Simulation summary

| Compound | Space group | System | experiment | Theory | Result |
|---|---|---|---|---|---|
| Fe2 Ni1 Pt1 | Pmmm, orthorhombic | - | - | DFT (PBE) | magnetic moment 1.6 μB/atom |
| In1 Se1 | R3m, rhombohedral | 2D form, 2L | In1 Se1 (layered, R3m): band gap = 1.25 eV (few layers, 300 K, photocurrent spectroscopy) | PBE+D3(BJ) | calculated band gap 1.1 eV |